Calculated properties

[r²SCAN] manganese vanadium sulfide MnVS4 (Cmmm) (remark: doubtful: it includes the strain energy of another functional's geometry): heat of formation = -0.65 eV/atom
[r²SCAN] As3 In5 P2 (C2): harmonic average of the effective mass of holes over crystal directions = 0.086 mₑ
[PET-OMat-S (machine-learned potential)] S4 Se1 Zn5 (R3m), under uniaxial strain of -1% in the [0001] direction: strain-induced change in total energy = 0.770 meV atom⁻¹, uniaxial stress (+ tensile, − compressive) = -1.156 GPa
[PBE+D3(BJ)] tantalum diarsenide (I4/mmm), in the unit cell of WAs2: average nearest-neighbor distance ⟨dNN⟩ = 2.697 Å, average of the 8 shortest interatomic distances from the Ta site = 2.697 Å
[r²SCAN] sodium bismuth titanate (P4/mmm): unit-cell edge length a = 3.865 Å, c lattice constant = 7.775 Å, crystal density = 6.059 g/cc, average nearest-neighbor distance ⟨dNN⟩ = 2.080 Å, closest interatomic contact involving bismuth = 2.648 Å; vs experiment: Na0.5Bi0.5TiO3 (alloy, rhombohedral perovskite, R3c): density = 6.01 g/cm³ (ceramic, X-ray density, powder XRD Rietveld)
[GLLB-SC] calcium cadmium fluoride CaCdF4 (R-3m): conduction-band effective mass = 0.70 mₑ
[GGA-PBE] Ge1 S4 Sn1 (Cmmm): crystal density = 3.951 g/cc, average nearest-neighbor distance ⟨dNN⟩ = 2.460 Å, unit-cell edge length a = 8.551 Å, b-axis lattice constant = 8.563 Å, c lattice constant = 3.668 Å, average of the 3 shortest interatomic distances from the S site = 2.520 Å
[GGA-PBEsol] cobalt copper silicide CoCuSi2 (Pmn21): mean density of states in a window of roughly ±0.2 eV centred on EF = 0.359 states/eV per atom
[GGA-PBE] HfZr3S8 (Pm): conduction-band effective mass = 0.37 mₑ
[GGA-PBEsol] neodymium nickel oxide Nd2NiO4 (I4/mmm), +1% biaxial strain parallel to (110): cell volume per atom = 12.6 Å³/atom; vs experiment: unstrained Nd2NiO4 (I4/mmm): volume = 12.96 Å³/atom (diffraction)
[EAM (force field)] PtAg3 intermetallic (Pm-3m) (remark: without LO-TO splitting): top zone-centre optical mode = 193 cm^-1
[GGA-PBE] YBiCr2O6 (R3), +1.2% biaxial strain in the (0001) plane: calculated bandgap = 0.94 eV
[GGA-PBEsol] As1 Rb1 Se2 Sr3 (P4/mmm), -1% biaxial strain parallel to (001): mean density of states in a window of roughly ±0.2 eV centred on EF = 0.243 states/eV per atom, strain-induced change in total energy = 2.161 meV atom⁻¹, mean in-plane normal stress in the tension-positive convention = -0.796 GPa
[HSEsol] K2Na2GeSe4 (Fddd): calculated bandgap = 2.33 eV
[MACE-MPA-0+D3(BJ) (machine-learned potential)] Na1 P2 Sb1 Se6 (C2): lowest Γ-point phonon frequency excluding acoustic modes (imaginary reported as negative) = 15.21 cm^-1
[PBE+D3(BJ)] zinc-blende beryllium selenide: average ε∞ = 6.059, directionally averaged long-wavelength refractive index = 2.461, optical birefringence (extraordinary minus ordinary) = 0.000; vs experiment: electronic permittivity = 6.1